Task: estimate the HSE06 result for Re_Nb in monoclinic gadolinium orthoniobate (x_Re = 12.5%) (remark: doubtful).
Answer: theoretical largest energy gap near the Fermi level 2.466 eV
Measurements on undoped GdNbO4 (monoclinic fergusonite, C2/c) find a band gap of 4.93 eV (powder, UV-vis diffuse reflectance).

Q: What does r2SCAN+SOC give for Bi substituting for Sn (site 1 of 2) in Sn3SiO8 (space group Immm) (1 in 9)?
A: The theoretical largest energy gap near the Fermi level is 0.874 eV and the theoretical occupied-unoccupied gap is 0.000 eV.

Q: What does DD-r2SCANH give for Cs substituting for K (site 2 of 2) in K2Li4AsSb (space group Pmm2) (1 in 8)?
A: The theoretical largest energy gap near the Fermi level is 1.792 eV and the theoretical occupied-unoccupied gap is 1.792 eV.

Q: What does HSE12s give for Cd7S6Se (space group R3m)?
A: The theoretical largest energy gap near the Fermi level is 1.794 eV and the theoretical occupied-unoccupied gap is 1.794 eV.